First-principles data

CuAg3Co3Pt (space group P-4m2, tetragonal) by PET-OMat-S (machine-learned potential) (remark: without LO-TO splitting) → maximum zone-center phonon frequency (no LO-TO splitting) 226 1/cm
TaMn4Au (space group F-43m) by r2SCAN meta-GGA (remark: doubtful; without LO-TO splitting) → maximum zone-center phonon frequency (no LO-TO splitting) 417 1/cm
Sm2NiZnO6 (space group C2/m) by PET-OMat-S (machine-learned potential) (remark: without LO-TO splitting) → maximum zone-center phonon frequency (no LO-TO splitting) 613 1/cm
AlCr5Ti6 (space group Immm, orthorhombic) by SevenNet-0 (machine-learned potential) (remark: without LO-TO splitting) → maximum zone-center phonon frequency (no LO-TO splitting) 318 1/cm
AlCu3Ni3Ag (space group R3m, rhombohedral) by EAM (force field) (remark: without LO-TO splitting) → maximum zone-center phonon frequency (no LO-TO splitting) 283 1/cm
RbPH (space group P1, triclinic) by SevenNet-0 (machine-learned potential) (remark: doubtful: it relaxed to a cell whose proportions differ from the given one's by over 8%; without LO-TO splitting) → maximum zone-center phonon frequency (no LO-TO splitting) 2253 1/cm
hexagonal-diamond Ge by DFT (PBEsol) (remark: without LO-TO splitting) → maximum zone-center phonon frequency (no LO-TO splitting) 285 1/cm; vs experiment: highest zone-centre phonon = 299 cm⁻¹ (4-layer polytype, powder, Raman)
CmSi2 (space group I4_1/amd, tetragonal) by DFT (PBEsol) (remark: without LO-TO splitting) → maximum zone-center phonon frequency (no LO-TO splitting) 469 1/cm
hexagonal La2O2S (space group P-3m1), +4.5% biaxial strain in the (0001) plane by r2SCAN meta-GGA (remark: without LO-TO splitting) → maximum zone-center phonon frequency (no LO-TO splitting) 437 1/cm
Sr2CaPBi (space group P4/mmm, tetragonal) by DFT (PBEsol) (remark: without LO-TO splitting) → maximum zone-center phonon frequency (no LO-TO splitting) 345 1/cm
C12H12CrO6 (space group R3, rhombohedral), at 0.5 gigapascals by rVV10 (remark: without LO-TO splitting) → maximum zone-center phonon frequency (no LO-TO splitting) 3177 1/cm
CuLaSb2O7Cl (space group P4/mmm, tetragonal) by SevenNet-l3i5 (machine-learned potential) (remark: without LO-TO splitting) → maximum zone-center phonon frequency (no LO-TO splitting) 906 1/cm
In3AuTi4 (space group P4/mmm, tetragonal) by SevenNet-l3i5 (machine-learned potential) (remark: without LO-TO splitting) → maximum zone-center phonon frequency (no LO-TO splitting) 221 1/cm
Ca2TeF2 (space group P-3m1, trigonal) by DFT (PBEsol) (remark: without LO-TO splitting) → maximum zone-center phonon frequency (no LO-TO splitting) 302 1/cm
Co2Pb3 (space group P-3m1) by PET-OMat-S (machine-learned potential) (remark: without LO-TO splitting) → maximum zone-center phonon frequency (no LO-TO splitting) 189 1/cm
FeIrHfB2 (space group I-4m2, tetragonal) by HSE06 hybrid DFT (remark: without LO-TO splitting) → maximum zone-center phonon frequency (no LO-TO splitting) 627 1/cm